| formula | symmetry | case | method | remark | result | observed |
|---|---|---|---|---|---|---|
| GeBiSb3Te7 | P3m1 | -1.2% biaxial strain in the (0001) plane | rev-vdW-DF2 | - | lattice constant a 4.274 Å; c lattice constant 24.05 Å; ρ 6.725 g/cm3; mean nearest-neighbour (NN) spacing 3.031 Å; minimum first-shell coordination distance d<sub>min</sub> of Ge 2.991 Å; longest Ge bond length in the first coordination shell 2.994 Å | - |
| Cs<sub>2</sub>Zn<sub>3</sub>N<sub>2</sub>Te | P6/mmm | - | PBE | - | directionally averaged hole effective mass (harmonic mean) 0.507 m0 | - |
| ZrCrN2 | P-3m1 | - | PBE | not the ground state | average volume per atom 10.8 A^3/atom | - |
| TiReTe<sub>4</sub> | P-6m2 | at 0.5 gigapascals | LDA | - | electronic density of states near the Fermi level (within about 0.2 eV) 0.713 states/eV per atom; maximum local spin moment 0.002 μB | - |
| ZrTiO4 | Pmn21 | +2% uniaxial strain along [100] | PBE | - | lattice constant a 4.008 Å; unit cell dimension b 6.310 Å; c lattice constant 9.198 Å; ρ 2.899 g/cm3; mean nearest-neighbour (NN) spacing 1.900 Å; minimum first-shell coordination distance d<sub>min</sub> of Zr 1.979 Å | unstrained ZrTiO4 (orthorhombic, Pbcn): density 5.15 g/cm³ (theoretical density from unit cell) |
| Sc<sub>5</sub>Ni<sub>2</sub>In<sub>4</sub> | Pbam | - | PBE | - | net magnetic moment μ 0.00 μ_B/atom | - |
| LaSi<sub>6</sub> | P4/nbm | - | MACE-MPA-0 (machine-learned potential) | without LO-TO splitting | highest phonon wavenumber at q = 0 (without LO–TO splitting) 291 cm-1 | - |
| LiAlMn4Se8 | F-43m | - | WC | not the ground state | electronic density of states near the Fermi level (within about 0.4 eV) 0.516 states/eV per atom; spin polarisation in the vicinity of the Fermi level 29.77 %; maximum local spin moment 3.601 μB | - |
| MgZnSnSe<sub>4</sub> | Ama2 | - | PET-OMAD-S+D3(BJ) (machine-learned potential) | - | E<sub>f</sub> -0.60 eV atom⁻¹ | - |
| zinc-blende GaAs | F-43m | -0.75% biaxial strain in the (001) plane | GFN1-xTB (tight binding) | - | average volume per atom 23.9 A^3/atom | unstrained GaAs (F-43m): volume 22.59 Å³/atom (diffraction) |
| Zr<sub>6</sub>MnTe<sub>2</sub> | P-62m | - | PBE | - | net magnetic moment μ 0.17 μ_B/atom | - |
| ordered Zr<sub>0.5</sub>Ti<sub>0.5</sub>Si | Pmn2<sub>1</sub> | -1.2% biaxial strain parallel to (001) | PBE | - | electronic density of states near the Fermi level (within about 0.2 eV) 0.300 states/eV per atom; energy relative to the unstrained structure 5.279 meV/atom; mean biaxial stress (tension positive) -3.922 GPa | - |
| YInN<sub>2</sub> | I4<sub>1</sub>/amd | - | LAK | - | calculated lowest direct band-gap energy E<sub>dir</sub> 1.980 eV | - |
| Na2MoO4 | Fd-3m | +0.75% biaxial strain in the (111) plane | GLLB-SC | - | calculated VBM–CBM gap 6.69 eV | unstrained Na2MoO4 (Fd-3m): optical gap 4.57 eV (absorption edge from [F(R)hv]^2 plot, UV-Vis diffuse reflectance) |
| Hf3TiAl2C2 | P3m1 | - | PBEsol | - | average volume per atom 15.6 A^3/atom | - |
| ordered Cd<sub>0.5</sub>Zn<sub>0.5</sub>S<sub>0.5</sub>Se<sub>0.5</sub> | Pmm2 | uniaxial strain ∥ [001]: +1.6% | PBE | - | energy relative to the unstrained structure 0.715 meV/atom; uniaxial tensile stress (negative in compression) 0.632 GPa | - |
| Mo | Im-3m | - | rVV10 | - | electronic density of states near the Fermi level (within about 0.2 eV) 0.632 states/eV per atom; average band velocity magnitude at E<sub>F</sub> 7.647 10⁵ m/s | - |
| ordered W<sub>0.5</sub>Mo<sub>0.5</sub>S<sub>1.25</sub>Se<sub>0.75</sub> | P3m1 | - | GFN1-xTB (tight binding) | doubtful: it relaxed to a cell whose proportions differ from the given one's by over 8%; without LO-TO splitting | highest phonon wavenumber at q = 0 (without LO–TO splitting) 440 cm-1 | - |
| MgMn<sub>4</sub>S<sub>6</sub> | R-3 | under biaxial strain of -3.6% in the (0001) plane, other dimensions fixed | WC | - | calculated VBM–CBM gap 0.00 eV | - |
| FePtPd6 | P4/mmm | - | LAK | - | net magnetic moment μ 0.69 μ_B/atom | - |
| TaTi3Si4 | Pmmm | +2.4% biaxial strain in the (100) plane | MACE-MPA-0 (machine-learned potential) | - | energy relative to the unstrained structure 9.287 meV/atom; mean biaxial stress (tension positive) 4.126 GPa | - |
| 1T-PtSe<sub>2</sub> | P-3m1 | under biaxial strain of +1.5% in the (0001) plane, other dimensions fixed | PBE+D3(BJ) | - | mean nearest-neighbour (NN) spacing 2.542 Å; minimum first-shell coordination distance d<sub>min</sub> of Pt 2.542 Å; longest Pt bond length in the first coordination shell 2.542 Å | - |
| BiSb<sub>3</sub>Se<sub>4</sub>Te<sub>2</sub> | - | 2D sheet | HSE06@PBE | - | calculated lowest direct band-gap energy E<sub>dir</sub> 1.550 eV | - |
| ordered In<sub>0.5</sub>Al<sub>0.5</sub>N | C2/m | - | PET-MAD-S 1.6 (machine-learned potential) | - | E<sub>f</sub> -0.50 eV atom⁻¹ | - |
| TiIrO<sub>4</sub> | Pmmm | uniaxial strain ∥ [010]: +2% | LDA | - | electronic density of states near the Fermi level (within about 0.4 eV) 0.291 states/eV per atom | - |
| ordered KCl<sub>0.5</sub>Br<sub>0.5</sub> | R-3m | - | PBEsol | without LO-TO splitting | highest phonon wavenumber at q = 0 (without LO–TO splitting) 148 cm-1 | - |
| ordered SrZr<sub>0.5</sub>Ti<sub>0.5</sub>O<sub>3</sub> | I4/m | - | rigid-ion Morse (force field) | - | average volume per atom 13.1 A^3/atom | - |
| GeSi<sub>2</sub>N<sub>4</sub> | P2<sub>1</sub>/m | -1% biaxial strain parallel to (010) | GFN1-xTB (tight binding) | - | average volume per atom 11.7 A^3/atom | - |
| Pt4SiGe3 | Pm | - | PBEsol | - | mean Pt-site bond distance (CN = 10) 2.719 Å | - |
| Cs<sub>2</sub>PbSnI<sub>6</sub> | P4/mmm | - | PBE | without LO-TO splitting | highest phonon wavenumber at q = 0 (without LO–TO splitting) 107 cm-1 | - |
| δ′-NbN | - | +1% biaxial strain parallel to (0001) | r2SCAN | - | electronic density of states near the Fermi level (within about 0.2 eV) 0.184 states/eV per atom; average band velocity magnitude at E<sub>F</sub> 4.650 10⁵ m/s; energy relative to the unstrained structure 4.747 meV/atom; mean biaxial stress (tension positive) 7.259 GPa | - |
| Ag2NiSn | Pmn21 | -0.8% biaxial strain in the (010) plane | PET-OMat-S (machine-learned potential) | - | energy relative to the unstrained structure 0.468 meV/atom; mean biaxial stress (tension positive) -0.518 GPa | - |